Calculated properties

AsPo2 (space group #14) by r2SCAN+rVV10 → magnetic moment 0.00 μB per atom
Fr2SiO3 (space group C2/m), (010) surface by GGA-PBEsol → surface energy per unit area 0.19 J m-2
Cs2TeSe2 (space group Cmc21) by r2SCAN+rVV10 → density ρ 4.76 g cm⁻³, energy above the convex hull of competing phases -58 meV per atom, cohesive energy 2.93 eV atom⁻¹
mercury cadmium sulfide (HgCdS2) (space group #115) by r2SCAN+rVV10 → K0 62 GPa
hafnium vanadium oxide (Hf2V2O9) (space group #64) by r2SCAN+U → density ρ 5.35 g cm⁻³, energy above the convex hull of competing phases 17 meV per atom
Ti4Fe3Co intermetallic (space group #229) by r²SCAN → atomic volume 13.1 Å³ per atom
Mg7Si8O22(O2) (space group #12) by r²SCAN → formation energy from the elements -2.94 eV atom⁻¹
calcite-type VBO3 (space group R-3c) by r2SCAN+U → largest atomic magnetic moment 1.61 μB, volume magnetization μ0M 0.52 T, ferromagnetic stabilization energy relative to the lowest competing magnetic order 7 meV per magnetic atom; vs measured: saturation moment per atom = 0.362 μB (single crystal, static magnetisation)